WC gives tetragonal ScNaF$_{4}$ (No. 123) an average volume per atom of 11.5 Å³ per atom. Experiment gives ScNaF4 (P31) a volume of 12.50 Å³/atom (293 K, diffraction).